Computed values

beta-MoB2 (space group R-3m, no. 166) | LDA | density of states within about 0.2 eV of the Fermi level 0.304 states/eV per atom
WC-type TaAs, neutral boron at an interstitial site (B_i), supercell of 36 atoms | SCAN | density of states within about 0.4 eV of the Fermi level 0.231 states/eV per atom
RbC8 (space group P6/mmm, no. 191), (10-10)-oriented surface, 12.8 Å slab | PBE (remark: doubtful: it includes the strain energy of another functional's geometry) | surface energy 2.50 J/m²
SiGeC2O8 (space group P1, no. 1) | PBE (remark: doubtful) | hole mass (harmonic mean over directions) 4.669 m_e
InGaTe2 (space group R-3m, no. 166), (11-20)-oriented surface, 6.3 Å slab | RPBE (remark: doubtful: it includes the strain energy of another functional's geometry) | surface energy 0.09 J/m²
WMoTe2S2, ultrathin sheet | optB88-vdW | work function 5.01 eV
L12 TiCo3 (space group Pm-3m, no. 221) | PBEsol | lattice constant a 3.543 Å | density 8.392 g/cm³ | mean distance to the nearest neighbour 2.505 Å | shortest distance between two atoms 2.505 Å [experimental value: a = 3.571 Å (diffraction)]
SnSi2Ge3 (space group P1, no. 1) | HSE06 | calculated band gap 0.74 eV
PbBi (space group P4/mmm, no. 123), (110)-oriented surface, 5.0 Å slab | PBE | work function 3.50 eV
B2AlAsSb2 (space group P3m1), (11-20) surface, 3.8 Å film | PBEsol | surface energy 0.81 J/m²
luzonite-type In3GaAs4 (space group P-43m, no. 215), neutral gallium-on-arsenic antisite (GaAs), supercell of 32 atoms | LDA | mean outward shift of the defect site's first shell of neighbours -0.028 Å | largest shift of a host atom 0.062 Å
NbMnB2 (space group Amm2), (010) surface, 9.6 Å film | PBE | surface energy 3.33 J/m²
MgZn2Te3 (space group P3m1) | r2SCAN+rVV10 | calculated smallest direct gap 1.904 eV
Sr4TeSe3 (space group Pm-3m, no. 221) | PBEsol | calculated band gap 1.87 eV
HfNiSi2 (space group Pmn21, no. 31), (100)-oriented surface, 5.7 Å slab | PBEsol | surface energy 1.66 J/m²
Al3InP2Sb2 (space group Cm, no. 8), (010)-oriented surface, 10.6 Å slab | PBE+D3 | ionization potential 5.14 eV
W3MoSe8 (space group Pmm2, no. 25), neutral selenium vacancy (VSe) (site 3 of 4), supercell of 24 atoms | rev-vdW-DF2 | calculated widest gap near the Fermi level 0.580 eV | calculated gap between filled and empty levels 0.580 eV
NbNiSi (space group F-43m, no. 216), iron on the nickel site (FeNi), 1 out of 8 | PBE (remark: doubtful) | density of states within about 0.4 eV of the Fermi level 0.696 states/eV per atom
HfGa (space group P-6m2), (11-20) surface, 10.9 Å film | LDA | calculated band gap 0.00 eV
1T-TaS2, ultrathin sheet, 2L | PBE+D3(BJ) | cleavage energy 0.61 J/m²
Y4Hf3SnO14 (space group R-3m, no. 166) | MACE-MPA-0 (machine-learned potential) | elastic constant C44 103.0 GPa | highest zone-centre vibration of the computed cell 768.6 cm⁻¹ | Poisson's ratio (Hill average) 0.270 | longitudinal speed of sound in a polycrystal 6.648 km/s | transverse speed of sound in a polycrystal 3.732 km/s | elastic Debye temperature 523.1 K
Sc4Co7Ge6 (space group Im-3m, no. 229) | PBEsol | density of states within about 0.4 eV of the Fermi level 0.615 states/eV per atom
TiP-type ZrAs (space group P63/mmc), P substituting for As (site 1 of 2), 1 in 16 | PBEsol | density of states within about 0.4 eV of the Fermi level 0.323 states/eV per atom
PtCu2 (space group P21/m, no. 11), (010)-oriented surface, 4.0 Å slab | MACE-MPA-0 (machine-learned potential) | surface energy 1.69 J/m²
BiTeI (space group P3m1, no. 156), ultrathin sheet, 3L | r2SCAN+D3(BJ) | mean distance to the nearest neighbour 3.117 Å | height between the outermost atoms 17.89 Å | mean spacing of the layers 7.056 Å
NbMnN (space group I41md, no. 109) | PBE | density of states within about 0.2 eV of the Fermi level 0.672 states/eV per atom | spin polarisation near the Fermi level 22.44 % | largest spin moment on one atom 2.022 μB
SrC2-II (space group C2/c), neutral C vacancy, 24-atom cell, Sr-rich | SevenNet-0 (machine-learned potential) | formation energy 2.67 eV
half-Heusler YNiBi (space group F-43m), (110) surface, 13.5 Å film | PW91 | work function 3.54 eV
BiSbTeSe2, sheet | WC | calculated band gap 0.51 eV
HfSeTe (space group P3m1, no. 156), ultrathin sheet, 5L | PBE+D3(BJ) | cleavage energy 0.48 J/m²
MgHfTa2O8 (space group P2, no. 3), neutral tantalum vacancy (VTa) (site 1 of 2), 24-atom host supercell, chemical potentials taken from the elemental phases | PBEsol (remark: doubtful: it includes the strain energy of another functional's geometry) | formation energy 18.13 eV
Cd2PCl (space group R3m, no. 160), (11-20)-oriented surface, 6.5 Å slab | r2SCAN | electron affinity 3.84 eV